tetragonal MgZn2O3 (I-4m2) (+2% biaxial strain in the (110) plane) was studied in PET-OMat-S (machine-learned potential), where its mean atomic volume equals 12.5 Å³/atom.
tetragonal CrAu3 (I4/mmm) was studied in HSE06, where its mean atomic volume equals 17.1 Å³/atom.
trigonal TaSiC2 (P3m1) (-1.6% biaxial strain in the (0001) plane) was studied in r2SCAN, where its mean atomic volume equals 12.0 Å³/atom.
Co2PtMn (Pmmm) was studied in SOGGA (remark: not the ground state), where its mean atomic volume equals 11.4 Å³/atom.
rhombohedral zinc telluride (ZnTe) (R3m) was studied in TM, where its mean atomic volume equals 27.8 Å³/atom. As measured, ZnTe (F-43m) has a volume of 28.22 Å³/atom (diffraction).
tetragonal La3SnN2 (I4/mmm) (at 1 GPa) was studied in PBEsol, where its mean atomic volume equals 23.5 Å³/atom.
Within PBEsol, monoclinic Ir2Sb3N (P2_1) is found to have a mean atomic volume of 20.5 Å³/atom.
AuRhS2 (P2/c) was studied in r2SCAN50, where its mean atomic volume equals 18.1 Å³/atom.
Within PET-OMat-S+D3(BJ) (machine-learned potential), Sb2SSeTe (C2/m) (-2% biaxial strain in the (100) plane) is found to have a mean atomic volume of 27.0 Å³/atom.
CrWB8 (Pmn21) (at 12 GPa) was studied in r2SCAN, where its mean atomic volume equals 7.7 Å³/atom.
Within r2SCAN+D3(BJ)-ATM, monoclinic Hf2VTe6 (C2/m) is found to have a mean atomic volume of 30.2 Å³/atom.
monoclinic Mg2Zn2TeS3 (Cm) was studied in PBEsol, where its mean atomic volume equals 23.0 Å³/atom.
trigonal NaPbLaBr6 (P3) was studied in PET-MAD-S 1.6 (machine-learned potential), where its mean atomic volume equals 29.1 Å³/atom.
Rh2O3(II)-type ferric oxide was studied in SevenNet-0 (machine-learned potential), where its mean atomic volume equals 10.3 Å³/atom. Experiment gives Fe2O3 (R-3c) a volume of 10.06 Å³/atom (diffraction).
Within PBEsol, orthorhombic Mn5Ga (Cmmm) (+0.5% biaxial strain in the (001) plane) is found to have a mean atomic volume of 11.2 Å³/atom.
Within PET-OMat-S+D3(BJ) (machine-learned potential), HfO2 (P42/nmc) is found to have a mean atomic volume of 11.0 Å³/atom. Experimentally, HfO2 (P21/c) has a volume of 11.53 Å³/atom (diffraction).
hexagonal Ni3AuSn2 (P6_3/mmc) was studied in MACE-MPA-0 (machine-learned potential), where its mean atomic volume equals 17.0 Å³/atom.
Within PBEsol, monoclinic Ca2GeS4 (P2_1/m) (-2.4% uniaxial strain along [001]) is found to have a mean atomic volume of 21.9 Å³/atom.
Within SevenNet-0 (machine-learned potential), La2Hf2O5Se2 (I4/mmm) (-0.75% biaxial strain in the (001) plane) is found to have a mean atomic volume of 18.5 Å³/atom.
Si2N2O (Cmc21) was studied in r2SCAN, where its mean atomic volume equals 11.9 Å³/atom. When Si2N2O (Cmc21) is measured, the volume is 11.81 Å³/atom (diffraction).
Within PBEsol, monoclinic FePtCuNi2 (Cm) (R3m order with 20% unlike pairs) is found to have a mean atomic volume of 12.0 Å³/atom.
AuRh7 (Fm-3m) (+2.4% uniaxial strain along [110]) was studied in SevenNet-0 (machine-learned potential), where its mean atomic volume equals 14.7 Å³/atom.
Within PET-OMat-S (machine-learned potential), trigonal Y2Pt4MgGa (P-3m1) is found to have a mean atomic volume of 19.4 Å³/atom.
orthorhombic Cu2In3Sn (Cmmm) was studied in PBEsol, where its mean atomic volume equals 20.5 Å³/atom.